Formula; Space group; experiment; Functional; Remark; Enthalpy of formation [eV/atom]
orthorhombic FrCs3I4; Cmmm; -; r²SCAN; -; -1.88
trigonal Pb5SnSe3Te3; P3m1; -; HSE; -; -0.49
tetragonal Pd3CuSn2; P4/mmm; -; MACE-MPA-0 (machine-learned potential); -; -0.33
Pt3Al; Pm-3m; Pt3Al (P4/mbm): formation enthalpy = -280 kJ/mol (quoted from the de Boer 1988 and Pretorius 1991 compilations); r²SCAN; -; -0.72
orthorhombic BaCaZnAs2; Cmc21; -; SCAN; doubtful: it includes the strain energy of another functional's geometry; -1.13
Sc4BiSb3Te4; I4mm; -; GGA-PBEsol; -; -0.82
Sn2TeSe4S2; C2; -; rVV10; -; -0.24
Sc5InN6; P2/m; -; MACE-MPA-0 (machine-learned potential); -; -1.59
monoclinic Cs2ThPbSeS3; Pm; -; HSE; -; -1.51
hexagonal ZrAuCu; P-6m2; -; RPA@r²SCAN; -; -0.37
orthorhombic MgNiCu; Imma; -; DFT-LDA; doubtful: it includes the strain energy of another functional's geometry; -0.17
orthorhombic Ta4Pd5Pt; Cmmm; -; HSE; -; -0.48
Cu2InGaTe2Se2; P1; -; GGA-PBEsol; -; -0.32
Zn3CdSn8; Pm-3m; -; vdW-DF3-opt1; -; 0.08
tetragonal CaCu2In; P4/mmm; -; PET-OMAD-S (machine-learned potential); -; 0.01
ZnCd3SeS2Te; Cm; -; PET-OMat-S (machine-learned potential); -; -0.56
rhombohedral CsNa2CeCl6; R3; -; MACE-MPA-0 (machine-learned potential); -; -2.14
AgZn3InSe5; P1; -; GGA-PBEsol; -; -0.54
rhombohedral In5P3AsSb; R3m; -; r²SCAN; -; -0.31
tetragonal BeZn3Te4; I-42m; -; GGA-PBEsol; -; -0.38
trigonal InGa5Sb5As; P3m1; -; GGA-PBEsol; -; -0.11
tetragonal TiCu2Ag; P4mm; -; GGA-PBEsol; -; 0.02
trigonal Ga3AlAs2Bi2; P3m1; -; PET-OMat-S (machine-learned potential); -; -0.11
monoclinic Ca2HfNbN4; P2/m; -; BEEF-vdW; -; -1.36
orthorhombic TaAu3; Pmmn; -; MACE-MPA-0 (machine-learned potential); -; 0.00
Ca3Tl3Se2SCl3; Cm; -; rev-vdW-DF2; doubtful: it includes the strain energy of another functional's geometry; -1.66
cubic In3Li; Pm-3m; -; DFT-LDA; -; -0.19
SrCaNI; P-3m1; -; r²SCAN; -; -1.41
monoclinic In6PSb4As; C2; -; GGA-PBEsol; -; -0.10
rhombohedral Li2CaPbBr6; R3; -; MACE-MPA-0 (machine-learned potential); -; -1.65
orthorhombic Pb2HgSTe2; Imm2; -; GGA-PBEsol; -; -0.25
Ta2Nb4Mo3W3; Cm; -; r²SCAN+SOC; -; -0.06